HfO4Ti in P-4m2, #115 by GGA-PBE → volume 11 Å^3/atom
MgSnTe2 in P-6m2, #187 by DFT-LDA → volume 38 Å^3/atom
Ta2NbPSe10 in Pmm2 by SevenNet-l3i5 (machine-learned potential) → volume 26 Å^3/atom
Co in Fm-3m by DFT-LDA → volume 10 Å^3/atom; vs observed: volume = 11.17 Å³/atom (diffraction)
CdCuO2 in Pmc21 by GGA-PBEsol → volume 13 Å^3/atom
CSi9 in Cm, -3.6% uniaxial strain along [001] by Tersoff (force field) → volume 17 Å^3/atom
Ti3CN2 in C2/m, -3% biaxial strain in the (001) plane by GFN1-xTB (tight binding) → volume 9 Å^3/atom
Mo4S3Se4Te in Pm, #6, +0.5% uniaxial strain along [010] by PBE+D3(BJ) → volume 19 Å^3/atom
MnFeCo3Ni3 in P4mm by GGA-PBEsol → volume 11 Å^3/atom
Mo3S6Se2W in Cm, #8, at 3 GPa by DFT-LDA → volume 17 Å^3/atom
Ag2AsCa2Sb in Pmm2, #25 by MACE-MPA-0 (machine-learned potential) → volume 25 Å^3/atom
Cr2K3O8Rb in P-3m1, #164 by GGA-PBE (remark: doubtful) → volume 20 Å^3/atom